First-principles data

Crystal; Space group; System; Functional; Remark; Result; measured
CoNiSi4; C2/m; -4.5% biaxial strain in the (010) plane, other dimensions held; PET-OMAD-S (machine-learned potential); -; "energy relative to the unstrained cell 72.36 meV/atom; mean in-plane stress, positive in tension -23.09 GPa"; -
Pb2CoReO6; I4/m; -; PBE+U; doubtful; largest spin moment on one atom 2.754 μB; -
Ge2C3; #160; -; LDA; -; density of states within about 0.2 eV of the Fermi level 0.124 states/eV per atom; -
AuGaO3; #15; -; PBEsol; -; formation energy -0.93 eV per atom; -
FeAs; #194; -; PET-OMat-S (machine-learned potential); -; formation energy -0.14 eV per atom; FeAs (westerveldite, Pnma): formation enthalpy = -43.51 kJ/mol, or -0.2255 eV/atom (298.15 K)
TaNbO5; #47; -; SevenNet-l3i5 (machine-learned potential); -; formation energy -2.68 eV per atom; -
Pt; #229; -; PBEsol; -; volume 15.2 Å³ per atom; Pt (Fm-3m): volume = 15.09 Å³/atom (diffraction)
Pb3SnSeTe3; #123; -; SCAN; -; bulk modulus 46 GPa; -
monoclinic HfO2; P21/c; -; PBE; -; mean electron effective mass 1.48 electron masses; -
Ca2SnSb; Amm2; -; PET-OMAD-S (machine-learned potential); -; bulk modulus 40 GPa; -
FeAl2B6; C2/m; -; PBEsol; -; volume 8.1 Å³ per atom; -
LaScO3; #156; -; PBE0; -; theoretical band gap 5.92 eV; LaScO3 (Pnma): band gap = 6.0 eV (onset of optical conductivity)
IrNi3Si4; Pm; -; MACE-MPA-0 (machine-learned potential); -; lowest optical phonon at the zone centre (negative if imaginary) 107.3 cm⁻¹; -
NiMoP2; #194; -; PBE; -; lowest optical phonon at the zone centre (negative if imaginary) 116.5 cm⁻¹; -
1T-TaSe2; -; (0001) plane strained biaxially by -2%; rev-vdW-DF2; -; "density of states within about 0.2 eV of the Fermi level 0.480 states/eV per atom; mean Fermi velocity 5.880 10⁵ m/s; energy relative to the unstrained cell 8.768 meV/atom; mean in-plane stress, positive in tension -3.301 GPa"; -
Ge2Sn5C5; #156; pressure: 1 GPa; r2SCAN; -; density of states within about 0.4 eV of the Fermi level 0.259 states/eV per atom; -
BaCoAgIn2; #107; -; PBEsol; -; volume 23.6 Å³ per atom; -
Al3PAs2; #156; -; PET-OMat-S (machine-learned potential); -; volume 22.6 Å³ per atom; -
BiSbSe3; -; freestanding sheet, in-plane strain: +2%, biaxial; SCAN; -; electron affinity 5.38 eV; -
diamond cubic Si; Fd-3m; -; GW (G0W0 from PBE); -; theoretical band gap 1.07 eV; band gap = 1.12 eV (cubic, 298 K)
Li16Nb2N8O; #148; (0001) plane strained biaxially by -1.6%; PET-OMat-S (machine-learned potential); -; "energy relative to the unstrained cell 2.502 meV/atom; mean in-plane stress, positive in tension -2.573 GPa"; -
rock-salt YSe; #225; -; LDA; -; "density of states within about 0.2 eV of the Fermi level 0.459 states/eV per atom; mean Fermi velocity 9.092 10⁵ m/s"; -
Ta2VC3; P-6; -; r2SCAN+rVV10; -; formation energy -0.12 eV per atom; -
Sc2H3P3O9; #176; (0001) plane strained biaxially by -1.5%; PBE; -; "lattice constant a 8.415 Å; lattice constant c 7.827 Å; density 2.282 g/cm³; mean distance to the nearest neighbour 1.550 Å; shortest distance from Sc to its first shell of neighbours 2.025 Å; longest distance from Sc to its first shell of neighbours 2.215 Å"; unstrained Sc2H3P3O9 (P63/m): a = 8.306, c = 7.697 Å (293 K, diffraction)